Crystal; Symmetry; System; Theory; Remark; Result; observed
GeSi2O6; C2, No. 5; -; HSE03; -; theoretical band gap Eg 6.39 eV; -
tantalum; Im-3m, No. 229; -; GGA-PBE; -; incompressibility 196 GPa; bulk modulus = 191 GPa (bcc)
LuAgV4O12; P-1, No. 2; -; PBEsol+U; -; theoretical band gap Eg 1.71 eV; -
shandite Co3Sn2S2; -; FM state; GGA-PBEsol; -; largest on-site spin moment 0.339 μB; Co3Sn2S2 (rhombohedral shandite, R-3m): ordered moment = 0.3 μB (for Co, earlier transport measurements as cited)
CsCu3S2; P-3m1; -; GGA-PBE; doubtful; "c-axis length 6.754 Å; minimum distance from Cs to its nearest neighbors 3.638 Å; maximum distance from Cs to its first-shell neighbors 3.638 Å"; -
InScAlN3; P3m1; -; GGA-PBEsol; -; orientationally averaged effective hole mass (harmonic average) 0.705 m_0; -
CsAuSe; Cmcm, No. 63; +1.2% uniaxial deformation along [100]; GGA-PBE; -; "maximum distance from Se to its first-shell neighbors 2.452 Å; average lateral strain -0.100 %"; -
SnGe; F-43m, No. 216; -; GFN1-xTB (tight binding); -; "modulus of rigidity (Hill average) 22.60 GPa; VRH Young's modulus 60.76 GPa; stiffness matrix element C11 86.25 GPa; stiffness matrix element C12 54.31 GPa; stiffness matrix element C44 28.53 GPa"; -
K2TiWO6; Amm2, No. 38; -; SevenNet-0 (machine-learned potential); -; mean atomic volume 12.9 A^3/atom; -
FeSi-type manganese monosilicide; -; +2% uniaxial deformation along [110]; PET-OMat-S (machine-learned potential); -; mean atomic volume 11.7 A^3/atom; unstrained MnSi (P213): volume = 11.82 Å³/atom (diffraction)
tungsten disulfide; -; nanosheet, in-plane uniaxial ε = +1.6%, ⊥ shortest lattice translation; GFN1-xTB (tight binding); -; lowest zone-center optical phonon frequency (negative if imaginary) 303.3 cm-1; -
ZnGeCl6; R-3, No. 148; -; GGA-PBE; -; incompressibility 27 GPa; -
wurtzite ZnO; P63mc; -; GW (G0W0 from PBE); -; theoretical band gap Eg 2.16 eV; band gap = 3.3 eV (298 K)
technetium mononitride; Pm-3m, No. 221; 3 GPa; GGA-PBEsol; -; mean atomic volume 10.6 A^3/atom; -
iron platinum; Pm-3m, No. 221; -; EAM (force field); not the ground state; mean atomic volume 12.3 A^3/atom; FePt (P4/mmm): volume = 13.80 Å³/atom (diffraction)
TiNbAl4; F222, No. 22; -; GGA-PBE; -; mean atomic volume 16.8 A^3/atom; -
ilmenite-type MgSnO3; R-3; -; GGA-PBE; -; orientationally averaged effective hole mass (harmonic average) 2.019 m_0; -
Zn10SSe8Te; Cm, No. 8; (001) in-plane biaxial strain of -2%; PBE+D3(BJ); -; "E(ε) − E(0) 6.079 meV/atom; average in-plane stress (σxx + σyy)/2 (tensile > 0) -2.147 GPa"; -
In2PAs; Pm; Pm order with 56% unlike pairs; GGA-PBEsol; -; ΔHf -0.21 eV atom⁻¹; -
cubic PTO; Pm-3m, No. 221; relaxed from Pmmm; GGA-PBE; -; mean atomic volume 12.5 A^3/atom; PbTiO3 (P4mm): volume = 12.68 Å³/atom (298 K, diffraction)
GaAl5P3As3; P3m1, No. 156; 2 GPa; r²SCAN; -; mean atomic volume 21.2 A^3/atom; -
TaNiAl2; I-4m2, No. 119; -1.5% uniaxial deformation along [001]; SCAN; -; "density of states within about 0.2 eV of the Fermi energy 0.750 states/eV per atom; mean carrier speed at the Fermi energy 3.351 10⁵ m/s"; -
V5NbC3N3; P3m1, No. 156; -; MACE-MPA-0 (machine-learned potential); -; mean atomic volume 9.3 A^3/atom; -
Ga2AlN3; P3m1; P3m1 order with 17% unlike pairs; r²SCAN+D3(BJ); -; theoretical Eg^dir 2.824 eV; Ga2AlN3 (alloy, P63mc): band gap = 4.09 eV (film, photoluminescence peak)
SnGeS2; Pmn2_1, No. 31; 4 GPa; PBEsol0; -; theoretical band gap Eg 1.75 eV; -
CdHgZnS3; P3m1, No. 156; -; Stillinger-Weber (force field); -; mean atomic volume 23.1 A^3/atom; -
MgZn; Pm-3m, No. 221; -; r²SCAN; doubtful: it includes the strain energy of another functional's geometry; ΔHf -0.06 eV atom⁻¹; MgZn (phase not stated): formation enthalpy = -4 kcal/mol (298 K)
K2As4S7; C2/c, No. 15; -; GGA-PBEsol; -; theoretical Eg^dir 1.715 eV; -
rutile-type iridium oxide; -; (110) in-plane biaxial strain of +2%; r²SCAN; -; strain along the (110) plane normal -1.021 %; -
PtPdSi2; Pmn21; -1% biaxial strain in the (010) plane; PET-OMAD-S (machine-learned potential); -; mean atomic volume 14.6 A^3/atom; -
Al7Mo; Pm-3; -; EAM (force field); without LO-TO splitting; top zone-centre optical mode 335 cm-1; -
iodine; Fmmm, No. 69; 2 GPa; LDA; -; "density of states within about 0.4 eV of the Fermi energy 0.576 states/eV per atom; maximum zone-centre vibrational frequency of the computational cell 184.5 cm-1"; -